Formula, Symmetry, Case, Method, Remark, Result, measured
rhombohedral ordered Mg0.2Hg0.8S, "R3m, No. 160", -, HSE06, -, calculated Eg^dir 0.792 eV; orientationally averaged effective hole mass (harmonic average) 0.230 mₑ, -
rhombohedral ZnAlAsS, "R3m, No. 160", -, PBEsol+D3(BJ), -, calculated Eg^dir 1.229 eV, -
tetragonal NaIn3P2Te2, "P-4m2, No. 115", -1% biaxial strain in the (001) plane, HSE06, -, calculated Eg^dir 1.242 eV; strain energy per atom 1.270 meV atom⁻¹; direction-averaged in-plane stress σip (positive for tension) -0.657 GPa, -
monoclinic ordered Mg0.5Cd0.25Hg0.25Se, "Pm, No. 6", "+1.5% biaxial strain in the (100) plane, other dimensions held", HSE06, -, calculated Eg^dir 1.708 eV, -
monoclinic ordered Ga0.5Al0.5As0.75Sb0.25, "C2, No. 5", -1% biaxial strain in the (001) plane, HSE06, -, calculated Eg^dir 1.537 eV; strain energy per atom 2.040 meV atom⁻¹; direction-averaged in-plane stress σip (positive for tension) -1.353 GPa, -
CsLi2AsBr6, R-3, -, SCAN0, -, calculated Eg^dir 4.848 eV, -
orthorhombic Bi2Se5, "Fdd2, No. 43", -, HSE06, -, calculated Eg^dir 1.007 eV, -
β-bismuth tetratitanate, -, "+2% biaxial strain in the (001) plane, other dimensions held", AM05, -, calculated Eg^dir 2.458 eV, -
rhombohedral aluminum monotelluride, "R3m, No. 160", at 1.5 GPa, B3LYP, -, calculated Eg^dir 2.981 eV, -
rhombohedral Al4BSb5, "R3m, No. 160", -, HSE06, doubtful, calculated Eg^dir 0.228 eV, -
monoclinic lead sesquioxide, "P2_1/c, No. 14", at 16 GPa, PBEsol, -, calculated Eg^dir 1.085 eV, -
monoclinic Lu2C3N6, "C2/m, No. 12", -, HSE06, -, calculated Eg^dir 3.901 eV, -
GeC2N2S2, P-1, on the lattice of SnC2N2S2, DD-r2SCANH+SOC, -, calculated Eg^dir 3.684 eV, -
rhombohedral ordered In0.2Al0.8As0.8Sb0.2, "R3m, No. 160", -, r2SCANh, -, calculated Eg^dir 1.561 eV, -
tetragonal RbSrAs, "P4/nmm, No. 129", -, WC, -, calculated Eg^dir 0.927 eV, -
monoclinic ordered CuGaSe1.5S0.5, "C2, No. 5", at 1 GPa, HSE06, -, calculated Eg^dir 1.609 eV, "CuGaSe1.5S0.5 (alloy, I-42d) at ambient pressure: band gap 1.87 eV (experimental value quoted from Samanta)"
GeSi3, I-42d, +3% uniaxial strain along [100], PBEsol, -, calculated Eg^dir 0.360 eV, -
hexagonal Zn4InGaO7, "P6_3/mmc, No. 194", -2.4% biaxial strain in the (11-20) plane, HSE06, -, calculated Eg^dir 2.822 eV, -
orthorhombic ordered BaSe0.25Te0.75, "Cmmm, No. 65", on the lattice of Pb4SeTe3, HSE06, -, calculated Eg^dir 1.628 eV, -
MgHg4Se4Te, I-4m2, -, HISS+SOC, -, calculated Eg^dir 0.381 eV, -
monoclinic tin(II) bromide, "C2/m, No. 12", at 6 GPa, HSE06, -, calculated Eg^dir 2.163 eV, "SnBr2 (Pnma) at ambient pressure: band gap 3.5 eV (single crystal, 300 K, optical absorption)"
orthorhombic ordered SnS0.25Se0.75, "Pmmm, No. 47", -, r2SCAN+SOC, doubtful: the gap is so narrow that the bands may be crossed or inverted, calculated Eg^dir 0.167 eV, "SnS0.25Se0.75 (alloy, Pnma): band gap 0.94 eV (300 K)"
tetragonal Y2SiMoO8, "I-4, No. 82", -, HISS+SOC, -, calculated Eg^dir 4.550 eV, -
rhombohedral ordered Mg0.875Zn0.125O, "R-3m, No. 166", -, mBJ, -, calculated Eg^dir 5.447 eV, -